Calculated properties

With r2SCAN, we obtain for HfTi3Mo2Pt2 intermetallic [#107] a density of 11.56 g/cm^3, an average nearest-neighbor distance of 2.734 Å, a lattice constant a of 4.549 Å, a unit cell dimension c of 12.55 Å, an average distance from Hf to its 14 nearest neighbors of 2.961 Å and an average distance from Ti to its 14 nearest neighbors of 2.943 Å. With PBEsol, we obtain for SnK2STe2 [#156] a density of 4.238 g/cm^3, an average nearest-neighbor distance of 3.092 Å, a lattice constant a of 4.098 Å, a unit cell dimension c of 13.04 Å and an average distance from the K site to its 6 nearest neighbors of 3.410 Å. Experiment gives RhHf (Pm-3m) a = 3.227 Å (experimental value quoted from Pearson's Handbook). With r2SCAN, we obtain for RhHf intermetallic [#221] a density of 13.57 g/cm^3, an average nearest-neighbor distance of 2.818 Å, a lattice constant a of 3.253 Å and an average distance from the Hf site to its 8 nearest neighbors of 2.818 Å. With r²SCAN+D3(BJ), we obtain for PoSe2 [#12] a density of 6.932 g/cm^3, an average nearest-neighbor distance of 2.585 Å, a lattice constant a of 8.012 Å, a b of 4.052 Å, a unit cell dimension c of 5.422 Å and a lattice parameter β (conventional cell) of 92.67 °. With PBEsol, we obtain for Sn2Cd2S3Se [#8] a density of 5.928 g/cm^3, an average nearest-neighbor distance of 2.751 Å, a lattice constant a of 13.16 Å, a b of 3.993 Å, a unit cell dimension c of 6.890 Å and a lattice parameter β (conventional cell) of 99.55 °. With r²SCAN+rVV10, we obtain for Ge2PtSe2S4 [#8] a density of 5.565 g/cm^3, an average nearest-neighbor distance of 2.409 Å, a lattice constant a of 13.16 Å, a b of 3.522 Å, a unit cell dimension c of 8.439 Å and a lattice parameter β (conventional cell) of 107.1 °. With r2SCAN, we obtain for the barium lead sulfide BaPb2S3 [#71] a density of 6.231 g/cm^3, an average nearest-neighbor distance of 3.005 Å, a lattice constant a of 4.323 Å, a b of 6.138 Å, a unit cell dimension c of 13.02 Å and an average distance from the Ba site to its 6 nearest neighbors of 3.123 Å. Calculations on In2TeS [#160] with r2SCAN yield a density of 6.010 g/cm^3, an average nearest-neighbor distance of 2.892 Å, a lattice constant a of 4.111 Å, a unit cell dimension c of 22.05 Å and an average distance from the In site to its 3 nearest neighbors of 2.912 Å. Calculations on the indium gallium arsenide In3GaAs4 [#115] with r2SCAN yield a density of 5.487 g/cm^3, an average nearest-neighbor distance of 2.582 Å, a lattice constant a of 4.243 Å, a unit cell dimension c of 12.00 Å and an average distance from the As site to its 4 nearest neighbors of 2.599 Å. With r2SCAN, we obtain for Ta2NbRu intermetallic [#225] a density of 13.93 g/cm^3, an average nearest-neighbor distance of 2.781 Å, a lattice constant a of 6.423 Å and an average distance from the Ru site to its 8 nearest neighbors of 2.781 Å. Calculations on Sc3SiTe2 [C2/m] with r2SCAN yield a density of 4.837 g/cm^3, an average nearest-neighbor distance of 2.778 Å and an average distance from Te to its 6 nearest neighbors of 2.967 Å. With r2SCAN, we obtain for PtTl2IBr5 [#107] a density of 6.480 g/cm^3, an average nearest-neighbor distance of 2.749 Å, a lattice constant a of 7.365 Å, a unit cell dimension c of 10.68 Å and an average distance from the I site to its first coordination shell of 2.639 Å. Experimentally, LaScO3 (perovskite, Pnma) has a density of 5.786 g/cm³ (from unit-cell volume). Calculations on LaScO3 [Imma] with HSE06 yield a density of 5.814 g/cm^3, an average nearest-neighbor distance of 2.141 Å, a lattice constant a of 5.702 Å, a b of 8.126 Å, a unit cell dimension c of 5.717 Å and an average distance from the La site to its 5 nearest neighbors of 2.451 Å. Calculations on aluminum monotelluride [#225] with r2SCAN yield a density of 5.152 g/cm^3, an average nearest-neighbor distance of 2.921 Å, a lattice constant a of 5.841 Å and an average distance from the Al site to its 6 nearest neighbors of 2.921 Å. Calculations on the magnesium yttrium telluride MgY2Te4 [#166] with HSE06+D3 yield a density of 5.259 g/cm^3, an average nearest-neighbor distance of 2.963 Å, a lattice constant a of 4.308 Å, a unit cell dimension c of 41.99 Å and an average distance from the Y site to its 6 nearest neighbors of 3.087 Å. With r2SCAN, we obtain for the zirconium lead oxide ZrPbO4 [#119] a density of 6.579 g/cm^3, an average nearest-neighbor distance of 2.103 Å, a lattice constant a of 4.027 Å, a unit cell dimension c of 11.28 Å and an average distance from the Pb site to its 6 nearest neighbors of 2.167 Å. With r2SCAN, we obtain for LaAgPdAu intermetallic [#47] a density of 10.77 g/cm^3, an average nearest-neighbor distance of 2.999 Å, a lattice constant a of 3.846 Å, a b of 4.602 Å, a unit cell dimension c of 4.794 Å and an average distance from the Ag site to its 12 nearest neighbors of 3.132 Å. Calculations on Cd4SSe2Te [#99] with PBEsol yield a density of 6.883 g/cm^3, an average nearest-neighbor distance of 2.717 Å, a lattice constant a of 3.982 Å, a unit cell dimension c of 11.67 Å and an average distance from the Cd site to its first coordination shell of 2.828 Å. Calculations on TaAgCu2 intermetallic [#123] with r2SCAN yield a density of 11.81 g/cm^3, an average nearest-neighbor distance of 2.714 Å, a lattice constant a of 2.805 Å, a unit cell dimension c of 7.432 Å and an average distance from the Cu site to its 12 nearest neighbors of 2.747 Å. With PBEsol, we obtain for RuCu2 intermetallic [#71] a density of 10.37 g/cm^3, an average nearest-neighbor distance of 2.475 Å, a lattice constant a of 2.475 Å, a b of 3.725 Å, a unit cell dimension c of 7.928 Å and an average distance from the Ru site to its 12 nearest neighbors of 2.588 Å. Calculations on IrB [Pnma] with PBEsol yield a density of 15.18 g/cm^3, an average nearest-neighbor distance of 2.095 Å, a lattice constant a of 5.757 Å, a b of 3.830 Å, a unit cell dimension c of 4.030 Å and an average distance from the Ir site to its 7 nearest neighbors of 2.327 Å. With PBEsol, we obtain for ErCoZn [Imma] a density of 10.26 g/cm^3, an average nearest-neighbor distance of 2.632 Å, a lattice constant a of 5.210 Å, a b of 5.216 Å, a unit cell dimension c of 6.943 Å and an average distance from the Er site to its 16 nearest neighbors of 3.033 Å. With r2SCAN, we obtain for VMo2 intermetallic [#63] a density of 9.079 g/cm^3, an average nearest-neighbor distance of 2.665 Å, a lattice constant a of 4.358 Å, a b of 13.14 Å, a unit cell dimension c of 3.102 Å and an average distance from the V site to its 8 nearest neighbors of 2.676 Å. Calculations on the indium bismuth sulfide In2BiS [#166] with PBEsol yield a density of 7.585 g/cm^3, an average nearest-neighbor distance of 2.894 Å, a lattice constant a of 3.991 Å, a unit cell dimension c of 22.41 Å and an average distance from the S site to its 6 nearest neighbors of 2.816 Å.